formula, space group, case, method, result, observed
In2PSb, R3m, -, SevenNet-l3i5 (machine-learned potential), bulk modulus 43 GPa, -
HfZrTi2O8, C222, under uniaxial strain of -1.5% in the [010] direction, DFT-r2SCAN, volume 12.7 Å³ per atom, -
MgCr2O4, Cmc21, -, DFT-PBE, volume 9.5 Å³ per atom, MgCr2O4 (Fd-3m): volume = 10.33 Å³/atom (diffraction)
Nb3Sn, P63/mmc, -, PET-OMAD-S (machine-learned potential), volume 18.4 Å³ per atom, Nb3Sn (Pm-3n): volume = 18.33 Å³/atom (diffraction)